* α-NbO2 in I41/a: r2SCAN meta-GGA lattice constant c 5.992 Å [expt.: a = 13.71, c = 5.985 Å (diffraction)]
* tetragonal TlInSe2 in I4/mcm: GGA-PBE lattice constant c 6.968 Å [expt.: a = 8.075, c = 6.847 Å (diffraction)]
* tetragonal CsPb2Br5 in I4/mcm: GGA-PBEsol lattice constant c 15.254 Å [expt.: a = 8.476, c = 15.197 Å (powder XRD)]
* Zn2In2S5 in R3m: HSE06 hybrid DFT lattice constant c 45.742 Å [expt.: c = 46.27 Å (hexagonal, polytype III_a)]
* Zr2InC MAX phase in P63/mmc: r2SCAN meta-GGA lattice constant c 15.037 Å [expt.: c = 14.9 Å (Cr2AlC type)]
* cadmium germanium diphosphide chalcopyrite: GGA-PBEsol lattice constant c 10.836 Å [expt.: a = 5.741, c = 10.775 Å (chalcopyrite, 298 K)]
* Bi2O2Se in I4/mmm: HSE06 hybrid DFT lattice constant c 12.238 Å [expt.: a = 3.886, c = 12.207 Å (high-resolution X-ray diffraction)]
* RbAg2SbS4 in P3221: GGA-PBE lattice constant c 16.933 Å [expt.: a = 6.63, c = 16.7 Å (diffraction)]
* Zn3In2S6 in P3m1: r2SCAN meta-GGA lattice constant c 18.242 Å [expt.: a = 3.87, c = 18.9 Å (diffraction)]
* K2NiF4-type distrontium titanate: GGA-PBEsol lattice constant c 12.496 Å [expt.: a = 3.88, c = 12.6 Å (K2NiF4 type, X-ray diffraction)]
* D8₈ Mn5Si3: r2SCAN meta-GGA lattice constant c 4.825 Å [expt.: a = 6.912, c = 4.812 Å]
* SrGe2 in P-3m1: GGA-PBEsol lattice constant c 5.069 Å [expt.: a = 4.104, c = 5.165 Å (experimental value quoted from Evers et al.)]